Q: What does PET-OMat-S (machine-learned potential) give for trigonal Sn<sub>2</sub>InPd [P-3m1] ((10-10) biaxial strain, ε = -1.2%)?
A: The strain energy E<sub>s</sub> is 1.349 meV atom⁻¹ and the mean in-plane normal stress in the tension-positive convention is -0.764 GPa.

Task: estimate the PBEsol result for cubic LAO [Pm-3m] (uniaxial strain ε = +3% along [111]) (remark: without LO-TO splitting).
Answer: highest-frequency Γ mode without LO–TO splitting 671 cm⁻¹

Q: What does PBE give for LaMnSn2 [Cmcm]?
A: The V/N is 25.4 Å³/atom.

Q: What does PBE+D3(BJ) give for BiGaTa2Se8 [P2]?
A: The V/N is 24.6 Å³/atom.

Q: What does rSCAN give for a 2D form of GaIn<sub>2</sub>Se<sub>3</sub>?
A: The calculated minimum vertical band gap is 2.241 eV.

Task: estimate the HSEsol result for In3PBi2 [P3m1].
Answer: calculated band gap E<sub>g</sub> 0.00 eV

Q: What does LDA give for a sheet of SnGeSe2 (+2% uniaxial strain along a shortest lattice vector, other dimensions held) (remark: without LO-TO splitting)?
A: The highest-frequency Γ mode without LO–TO splitting is 228 cm⁻¹.

Q: What does PBE give for trigonal Cu<sub>2</sub>Ir [P-3m1] (biaxially strained by -4.5% in the (0001) plane, cell otherwise fixed)?
A: The average nearest-neighbor distance ⟨d<sub>NN</sub>⟩ is 2.505 angstrom, the shortest Cu–X distance (X in the first shell) is 2.486 angstrom and the largest Cu–ligand distance in the first coordination shell is 2.636 angstrom.

Q: What does HSE06@PBE give for rhombohedral GaInSSe [R3m]?
A: The calculated band gap E<sub>g</sub> is 1.20 eV.

Task: estimate the PBE result for NbMoN2 [P-3m1] (P-3m1 order with 62% unlike pairs).
Answer: V/N 10.5 Å³/atom

Task: estimate the r2SCAN result for cubic TaBaO<sub>3</sub> [Pm-3m] ((001) biaxial strain, ε = -3%).
Answer: calculated band gap E<sub>g</sub> 0.00 eV

Q: What does PBE+U give for orthorhombic VMnCdO<sub>4</sub> [Cmcm]?
A: The ΔE<sub>f</sub> is -1.98 eV per atom.

Q: What does r2SCAN give for trigonal ordered Ga<sub>0.5</sub>Al<sub>0.5</sub>Sb [P3m1]?
A: The V/N is 29.2 Å³/atom.

Q: What does PBE give for orthorhombic ordered InP<sub>0.25</sub>As<sub>0.75</sub> [Cmm2] ((100) biaxial strain, ε = +3.6%)?
A: The lowest optical phonon frequency at Γ (imaginary shown as negative) is 50.60 cm⁻¹.

In the lab, GaNiSm3S7 (P63) shows a = 9.68 Å (powder XRD).
Q: What does PBE give for hexagonal GaNiSm<sub>3</sub>S<sub>7</sub> [P6<sub>3</sub>]?
A: The a is 9.744 angstrom and the cell parameter along the c axis is 6.218 angstrom.

Q: What does PBE give for orthorhombic WTiSi<sub>4</sub> [F222]?
A: The V/N is 13.8 Å³/atom.

Experimentally, FeNi3 (Pm-3m) has a volume of 11.14 Å³/atom (diffraction).
Task: estimate the PBE result for L12 FeNi<sub>3</sub> [Pm-3m].
Answer: V/N 11.1 Å³/atom

Task: estimate the HSEsol result for trigonal YScN<sub>2</sub> [P3m1] (lattice fixed to that of ScInN<sub>2</sub>).
Answer: calculated band gap E<sub>g</sub> 3.91 eV

Q: What does vdW-DF-C09 give for NiSi2 [Fm-3m] (+1.5% biaxial strain in the (111) plane)?
A: The density of states at the Fermi level is 0.303 states/eV per atom, the ⟨v<sub>F</sub>⟩ is 6.825 10⁵ m/s, the strain energy E<sub>s</sub> is 4.444 meV atom⁻¹ and the mean in-plane normal stress in the tension-positive convention is 3.557 GPa.

Task: estimate the PET-MAD-S 1.6 (machine-learned potential) result for monoclinic ZrSi<sub>5</sub>C<sub>2</sub>Ge<sub>4</sub> [Pm] (remark: without LO-TO splitting).
Answer: highest-frequency Γ mode without LO–TO splitting 875 cm⁻¹

Q: What does r²SCAN+D3(BJ) give for rhombohedral HgPbS<sub>2</sub> [R3m] (6 GPa)?
A: The a is 3.849 angstrom, the cell parameter along the c axis is 20.30 angstrom, the density ρ is 9.028 g/cm^3, the average nearest-neighbor distance ⟨d<sub>NN</sub>⟩ is 2.741 angstrom and the change in cell volume is -7.284 %.

Q: What does PET-MAD-S 1.6 (machine-learned potential) give for tetragonal In<sub>2</sub>CN [P4/mmm] (remark: without LO-TO splitting)?
A: The highest-frequency Γ mode without LO–TO splitting is 477 cm⁻¹.

Task: estimate the PBEsol result for Pb2HfTiO6 [I4/m] (-1.6% biaxial strain in the (001) plane).
Answer: a 5.547 angstrom, cell parameter along the c axis 8.182 angstrom, density ρ 9.717 g/cm^3, average nearest-neighbor distance ⟨d<sub>NN</sub>⟩ 2.095 angstrom, shortest Hf–X distance (X in the first shell) 2.047 angstrom and largest Hf–ligand distance in the first coordination shell 2.088 angstrom

Task: estimate the PBE result for Sr2F3Cl [R3m] (remark: doubtful).
Answer: directional harmonic mean hole mass ⟨1/m<sub>h</sub>*⟩⁻¹ 2.724 m₀